Computed values

At the GGA-PBEsol level, AlNi in C2/m (+3% biaxial strain in the (001) plane, other dimensions held) shows an electronic density of states near the Fermi level (within about 0.2 eV) of 0.455 states/eV per atom, an E_strain of 23.98 meV per atom and a mean biaxial stress (tension positive) of 9.596 GPa.
According to GGA-PBEsol, SbGa3P2As2 in R3m, No. 160 has an electronic density of states near the Fermi level (within about 0.2 eV) of 0.343 states/eV per atom.
According to r2SCAN+SOC, Ba2IrO4 in I4/mmm has an electronic density of states near the Fermi level (within about 0.2 eV) of 0.438 states/eV per atom.
According to rMGGAC, La2Rh4FeAs3 in P-4m2 has an electronic density of states near the Fermi level (within about 0.2 eV) of 0.538 states/eV per atom, a spin polarization near EF of -38.27 % and a maximum local spin moment of 3.139 μB.
According to r²SCAN, Ti5Al2C3 in R-3m, No. 166 (+1% biaxial strain parallel to (11-20)) has an electronic density of states near the Fermi level (within about 0.2 eV) of 0.320 states/eV per atom, an E_strain of 2.954 meV per atom and a mean biaxial stress (tension positive) of 3.530 GPa.
At the TPSS level, hexagonal HfB2 (uniaxially strained by +1% along [0001]) shows an electronic density of states near the Fermi level (within about 0.2 eV) of 0.101 states/eV per atom, an E_strain of 1.249 meV per atom and a longitudinal stress in uniaxial tension (+) or compression (−) of 4.186 GPa.
According to vdW-DF3-opt2, Zr3ReAl3Si2 in P-62m, No. 189 has an electronic density of states near the Fermi level (within about 0.2 eV) of 0.560 states/eV per atom.
According to revTPSS, LaCoC2 in P4/nmm (on the lattice of ScCoC2) has an electronic density of states near the Fermi level (within about 0.2 eV) of 0.372 states/eV per atom.
According to BLYP, HfRu3C in Pm-3m, No. 221 (+1.6% biaxial (110) strain at constant perpendicular cell length) has an electronic density of states near the Fermi level (within about 0.2 eV) of 0.322 states/eV per atom.
At the GGA-PBEsol level, HfGaIr2 in Fm-3m, No. 225 (in the HfMnIr2 lattice) shows an electronic density of states near the Fermi level (within about 0.2 eV) of 1.019 states/eV per atom, a mean Fermi speed of 2.629 10⁵ m/s, a C11 of 79.12 GPa, a C12 of 317.2 GPa and a C44 of 74.10 GPa.
According to HSE06, Pt6InSb in P4/mmm, No. 123 has an electronic density of states near the Fermi level (within about 0.2 eV) of 0.261 states/eV per atom.
According to GGA-PBEsol, V2B in I4/mcm, No. 140 (pressure: 10 GPa) has an electronic density of states near the Fermi level (within about 0.2 eV) of 0.592 states/eV per atom.
According to GGA-PBEsol, Co4NiCu5 in Cm, No. 8 (+2.4% biaxial strain parallel to (100)) has an electronic density of states near the Fermi level (within about 0.2 eV) of 1.031 states/eV per atom, a spin polarization near EF of -62.22 %, a maximum local spin moment of 1.621 μB, an E_strain of 11.31 meV per atom and a mean biaxial stress (tension positive) of 6.746 GPa.
At the MVS level, Fe2B in I4/mcm, No. 140 (pressure: 4.5 GPa) shows an electronic density of states near the Fermi level (within about 0.2 eV) of 0.469 states/eV per atom, a spin polarization near EF of -55.89 % and a maximum local spin moment of 2.415 μB. When Fe2B (tetragonal CuAl2-type, I4/mcm) at ambient pressure is measured, the ordered moment is 1.9 μB (for Fe).
According to r²SCAN, In2AlP3 in C2/m, No. 12 (+0.75% biaxial strain parallel to (001)) has an electronic density of states near the Fermi level (within about 0.2 eV) of 0.303 states/eV per atom, an E_strain of 0.807 meV per atom and a mean biaxial stress (tension positive) of 0.836 GPa.
According to rev-vdW-DF2, Ti2Br3ClI2 in Pm (+3% shear strain between [001] and [010]) has an electronic density of states near the Fermi level (within about 0.2 eV) of 0.756 states/eV per atom, an E_strain of 0.555 meV per atom and a shear stress of 0.203 GPa.
According to HISS, Mn3Si in P63/mmc, No. 194 (remark: not the ground state) has an electronic density of states near the Fermi level (within about 0.2 eV) of 0.328 states/eV per atom, a spin polarization near EF of -11.52 % and a maximum local spin moment of 3.489 μB. Experiment gives Mn3Si (Fm-3m) an ordered moment of 1.72 μB (single crystal, for Mn, single-crystal neutron diffraction).
According to TASK, Sc3BiTe2 in Immm, No. 71 has an electronic density of states near the Fermi level (within about 0.2 eV) of 0.636 states/eV per atom.
According to GGA-PBEsol, Ti2ZrRuN4 in P-6m2 has an electronic density of states near the Fermi level (within about 0.2 eV) of 0.666 states/eV per atom.
According to r²SCAN, ScTaC2 in Pmmn, No. 59 (-3% [100] uniaxial strain, lateral dimensions fixed) has an electronic density of states near the Fermi level (within about 0.2 eV) of 0.120 states/eV per atom, an E_strain of 17.73 meV per atom and a longitudinal stress in uniaxial tension (+) or compression (−) of -16.38 GPa.
According to r²SCAN, Fe4Ir2GaGe in P-4m2 has an electronic density of states near the Fermi level (within about 0.2 eV) of 0.570 states/eV per atom, a spin polarization near EF of -31.84 %, a G_Hill of 57.56 GPa, an aggregate Young's modulus Y (VRH) of 157.8 GPa, a C11 of 329.6 GPa and a C12 of 88.13 GPa.
According to HSE06, ScTa5 in C2/m, No. 12 has an electronic density of states near the Fermi level (within about 0.2 eV) of 0.955 states/eV per atom.
According to PBEsol+SOC, SmCsSe2 in R-3m, No. 166 has an electronic density of states near the Fermi level (within about 0.2 eV) of 2.051 states/eV per atom, a maximum local spin moment of 5.162 μB and a highest atom-resolved orbital moment mL in absolute value of 1.988 μB.
At the HSE06 level, Zr2Ir2Cu in C2/c (on the lattice of Zr2Co2Cu) shows an electronic density of states near the Fermi level (within about 0.2 eV) of 0.492 states/eV per atom.
At the HSE06 level, La4CuAg2In in R-3m, No. 166 shows an electronic density of states near the Fermi level (within about 0.2 eV) of 0.589 states/eV per atom.
According to r²SCAN, GaAl3AsSb3 in P3m1, No. 156 (remark: doubtful: the k-mesh, or the interpolation on it, may be too coarse) has an electronic density of states near the Fermi level (within about 0.2 eV) of 0.022 states/eV per atom.
At the SG4 level, Ni3AgCuGa3 in Pmm2, No. 25 (+0.75% biaxial strain parallel to (100)) shows an electronic density of states near the Fermi level (within about 0.2 eV) of 0.498 states/eV per atom.
According to r²SCAN, BaCuGa2 in Cmcm, No. 63 has an electronic density of states near the Fermi level (within about 0.2 eV) of 0.413 states/eV per atom, a G_Hill of 27.13 GPa, an aggregate Young's modulus Y (VRH) of 69.38 GPa, a ν_VRH of 0.279, a polycrystalline longitudinal sound velocity of 3.781 km/s and a vt (polycrystal) of 2.094 km/s.
At the SCAN level, BaZrPd2Sb2 in P-3m1, No. 164 (+3% biaxial (0001) strain at constant perpendicular cell length) shows an electronic density of states near the Fermi level (within about 0.2 eV) of 0.470 states/eV per atom.
At the LDA level, UPd5Al2 in I4/mmm, No. 139 shows an electronic density of states near the Fermi level (within about 0.2 eV) of 1.388 states/eV per atom, a spin polarization near EF of 82.73 % and a maximum local spin moment of 1.820 μB.
At the WC level, Fe3In in Fm-3m, No. 225 shows an electronic density of states near the Fermi level (within about 0.2 eV) of 1.094 states/eV per atom, a mean Fermi speed of 2.542 10⁵ m/s, a spin polarization near EF of -56.10 % and a maximum local spin moment of 2.452 μB.
According to GGA-PBEsol, In2PAs in P4/mmm has an electronic density of states near the Fermi level (within about 0.2 eV) of 0.518 states/eV per atom and a mean Fermi speed of 6.938 10⁵ m/s.